First-principles data

TaWMoN3 [No. 146], +1.5% uniaxial deformation along [0001] by MACE-MPA-0 (machine-learned potential) => ΔE vs. the undeformed cell 4.771 meV atom⁻¹, applied uniaxial stress (σ > 0 for tension) 9.866 GPa
Ag8Ni [I4/mmm], +3% biaxial strain in the (001) plane by DFT-PBEsol => ΔE vs. the undeformed cell 6.141 meV atom⁻¹, average in-plane stress (tensile positive) 1.744 GPa
CrGa12 [No. 204] by DFT-PBEsol => lowest zone-center optical phonon frequency (negative if imaginary) 73.94 cm^-1
SiSb2Te4 [R3m], R3m order with 10% unlike pairs by PET-OMAD-S (machine-learned potential) (remark: doubtful: it includes the strain energy of another functional's geometry) => energy difference ΔE with respect to the R-3m arrangement having 40% dissimilar-atom pairs 3.749 meV atom⁻¹
elemental silicon-V, input structure: Cmcm, No. 63 by r²SCAN+D4 => volume per atom 14.8 Å3/atom [measured: Si (Fd-3m): volume 20.02 Å³/atom (298 K, diffraction)]
Ta3CrW2C3 [No. 156] by DFT-PBEsol => bulk modulus 286 GPa
Sn5Ge10Si [No. 156] by AM05 (remark: doubtful: it includes the strain energy of another functional's geometry) => enthalpy of formation 0.08 eV per atom
As2SSe2 [No. 12], 1 GPa by r²SCAN+D3(BJ) => a-axis length 13.34 Å, b lattice parameter 3.662 Å, unit cell dimension c 9.290 Å, volumetric mass density 5.003 g cm⁻³, average nearest-neighbour interatomic distance 2.403 Å, shortest S nearest-neighbour distance 2.324 Å
CaAg6Sn2 [No. 123] by MACE-MPA-0 (machine-learned potential) => enthalpy of formation -0.14 eV per atom
PdF2-type cobalt difluoride, magnetic configuration: parallel by DFT (r2SCAN) => volume per atom 10.4 Å3/atom [measured: CoF2 (P42/mnm): volume 11.68 Å³/atom (293 K, diffraction)]
α-vanadia by TASK => calculated band-gap energy 2.45 eV [measured: optical gap 2.3 eV (orthorhombic layered (Pmmn), single crystal, 300 K, transmission EELS)]
NbCo2 [No. 194], (0001) plane strained biaxially by +1.6% by HISS (remark: doubtful: the cells may be in different spin or electronic states, so their differences needn't come from the stated change) => DOS within ~0.4 eV of EF 0.373 states/eV per atom, spin polarization P close to the Fermi level 13.76 %, maximum local spin moment 2.152 Bohr magnetons
C2H8Cl2N4S2Zn [P-1] by HSE06+D3 => calculated band-gap energy 5.15 eV
RaCr2Bi2 [No. 139], 0.5 GPa by DFT (r2SCAN) => total magnetic moment per atom 0.00 μB per atom
C12H8N2O4 [No. 2], 1 GPa by MS0 => electron band mass 0.95 m_0
PuNi5 [No. 191], (0001) plane strained biaxially by +0.5% by DFT-PBEsol => out-of-plane strain normal to (0001) -0.330 %
CuFeSb [No. 129] by DFT (r2SCAN) => total magnetic moment per atom 0.86 μB per atom [measured: saturation moment per atom 0.5667 μB (polycrystal, 2 K, SQUID magnetometry)]
ZrNi2Si [P63/mmc] by MS-PBEl (remark: doubtful: it includes the strain energy of another functional's geometry) => enthalpy of formation -0.74 eV per atom
Tl2VSCl5 [No. 107] by DFT (r2SCAN) => orientationally averaged effective hole mass (harmonic average) 0.742 m_0
ScZrBi [P4/nmm] by hybrid DFT (HSE06) => enthalpy of formation -0.61 eV per atom
Ni3Ag2Cu2 [No. 12] by EAM (force field) => lowest zone-center optical phonon frequency (negative if imaginary) 73.10 cm^-1
Sr2IrPtGa4 [No. 38], (001) plane strained biaxially by -0.75% by DFT-PBEsol => calculated band-gap energy 0.00 eV
Ce2PdPt5Al4 [No. 65], keeping the Ca2PdPt5Al4 lattice by hybrid DFT (HSE06) => total magnetic moment per atom 0.17 μB per atom
NaCdCl3 [No. 148] by hybrid DFT (HSE06) => calculated minimum direct band gap 5.350 eV
C16H10ZnN4O2 [P-1] by rVV10 => volume per atom 9.9 Å3/atom
Ti4MnSe8 [No. 166] by DFT (r2SCAN) => DOS within ~0.4 eV of EF 0.495 states/eV per atom, spin polarization P close to the Fermi level 37.72 %, maximum local spin moment 4.372 Bohr magnetons
Cu2Al3 [No. 164], +0.8% uniaxial deformation along [1-100] by PET-OMAD-S (machine-learned potential) => ΔE vs. the undeformed cell 0.276 meV atom⁻¹, applied uniaxial stress (σ > 0 for tension) 0.756 GPa
wurtzite InAs [P63mc], +3% uniaxial strain along [0001] by PBE0 (remark: doubtful: the result may have an error that comes from the set-up or the analysis) => ΔE vs. the undeformed cell 6.555 meV atom⁻¹, applied uniaxial stress (σ > 0 for tension) 3.416 GPa
Sr3CaSe4 [No. 221], under +2.25% shear between [110] and [001] by CHGNet 0.3.0 (machine-learned potential) => ΔE vs. the undeformed cell 0.425 meV atom⁻¹, τ 0.198 GPa
wolframite-type NiMoO4 [P2/c], -0.8% uniaxial strain along [010] by DFT (r2SCAN) => volume per atom 10.5 Å3/atom
Fe7Co [No. 166] by DFT-PBEsol (remark: without LO-TO splitting) => maximum zone-center phonon frequency (no LO-TO splitting) 303 cm^-1
Zr2CuAsP [No. 156], 5 GPa by DFT-PBEsol => DOS within ~0.2 eV of EF 0.501 states/eV per atom